| Compound | Space group | Theory | Remark | Result | observed |
|---|---|---|---|---|---|
| ZnMn7N2 | #123 | r2SCAN | - | maximum local moment m_max 3.89 μ_B; saturation magnetisation μ_0M_s 1.11 T; spin polarization ratio at the Fermi energy (absolute value) 37 % | - |
| Co2LaGe2 | #139 | r2SCAN | - | maximum local moment m_max 1.16 μ_B; saturation magnetisation μ_0M_s 0.00 T; spin polarization ratio at the Fermi energy (absolute value) 0.00 %; energy of the lowest non-ferromagnetic order relative to the ferromagnetic state -26 meV per magnetic atom | - |
| Ba2CoWO6 | Fm-3m | r2SCAN | - | maximum local moment m_max 2.60 μ_B; saturation magnetisation μ_0M_s 0.00 T; energy of the lowest non-ferromagnetic order relative to the ferromagnetic state -12 meV per magnetic atom | ordered moment = 2 μB (cubic double perovskite, rock-salt ordered, powder, for Co, 2 K, neutron diffraction), saturation moment per atom = 0.21 μB (in a saturating field, 1.6 K, pulsed-field magnetization) |
| VO (vanadium monoxide) | #12 | r2SCAN | - | maximum local moment m_max 1.56 μ_B; saturation magnetisation μ_0M_s 0.00 T; spin polarization ratio at the Fermi energy (absolute value) 0.00 % | - |
| CoBi17Y6O36 | #1 | r2SCAN | the magnetic order is undecided | maximum local moment m_max 2.73 μ_B; saturation magnetisation μ_0M_s 0.05 T; energy of the lowest non-ferromagnetic order relative to the ferromagnetic state 0.0 meV per magnetic atom | - |
| Sc2NiIr5B2 | P4/mbm | r2SCAN | - | maximum local moment m_max 1.03 μ_B; saturation magnetisation μ_0M_s 0.00 T; spin polarization ratio at the Fermi energy (absolute value) 0.00 %; energy of the lowest non-ferromagnetic order relative to the ferromagnetic state -17 meV per magnetic atom | - |
| Rh2Ni3 | #71 | OFR2 | - | maximum local moment m_max 0.82 μ_B; saturation magnetisation μ_0M_s 0.74 T; spin polarization ratio at the Fermi energy (absolute value) 39 %; energy of the lowest non-ferromagnetic order relative to the ferromagnetic state 10 meV per magnetic atom | - |
| GdTh5 | Cmmm | r2SCAN | - | maximum local moment m_max 7.40 μ_B; saturation magnetisation μ_0M_s 0.00 T; spin polarization ratio at the Fermi energy (absolute value) 0.00 %; energy of the lowest non-ferromagnetic order relative to the ferromagnetic state -23 meV per magnetic atom | - |
| V3Co2Ca3O12 | #15 | r2SCAN+U | the magnetic order is undecided | maximum local moment m_max 2.60 μ_B; saturation magnetisation μ_0M_s 0.17 T; energy of the lowest non-ferromagnetic order relative to the ferromagnetic state 0.0 meV per magnetic atom | - |
| NiFe3Si | #12 | r2SCAN | - | maximum local moment m_max 2.76 μ_B; saturation magnetisation μ_0M_s 1.68 T; spin polarization ratio at the Fermi energy (absolute value) 24 %; energy of the lowest non-ferromagnetic order relative to the ferromagnetic state 33 meV per magnetic atom | - |
| Ir8Ni7YLa16O48 | #2 | r2SCAN+U | the magnetic order is undecided | maximum local moment m_max 1.68 μ_B; saturation magnetisation μ_0M_s 0.01 T; spin polarization ratio at the Fermi energy (absolute value) 100 %; energy of the lowest non-ferromagnetic order relative to the ferromagnetic state -7 meV per magnetic atom | - |
| Mn2CrSbO6 | R3 | r2SCAN+U+rVV10 | - | maximum local moment m_max 4.16 μ_B; saturation magnetisation μ_0M_s 0.00 T; energy of the lowest non-ferromagnetic order relative to the ferromagnetic state -33 meV per magnetic atom | Mn2CrSbO6 (P21/c): ordered moment = 4.8 μB (for Mn, 2 K, neutron powder diffraction) |
| CuGa2O4 | I41/amd | r2SCAN+rVV10 | - | maximum local moment m_max 0.69 μ_B; saturation magnetisation μ_0M_s 0.00 T; energy of the lowest non-ferromagnetic order relative to the ferromagnetic state -4.2 meV per magnetic atom | - |
| CoZr3Si3 | #12 | r2SCAN | - | maximum local moment m_max 0.93 μ_B; saturation magnetisation μ_0M_s 0.00 T; spin polarization ratio at the Fermi energy (absolute value) 0.00 %; energy of the lowest non-ferromagnetic order relative to the ferromagnetic state -13 meV per magnetic atom | - |
| Mn8CaSr8Na7H48 | #22 | r2SCAN | the magnetic order is undecided | maximum local moment m_max 1.50 μ_B; saturation magnetisation μ_0M_s 0.22 T; energy of the lowest non-ferromagnetic order relative to the ferromagnetic state 2 meV per magnetic atom | - |
| Np3Na5O12 | #189 | r2SCAN | the magnetic order is undecided | maximum local moment m_max 0.62 μ_B; saturation magnetisation μ_0M_s 0.00 T; spin polarization ratio at the Fermi energy (absolute value) 0.00 %; energy of the lowest non-ferromagnetic order relative to the ferromagnetic state -1 meV per magnetic atom | - |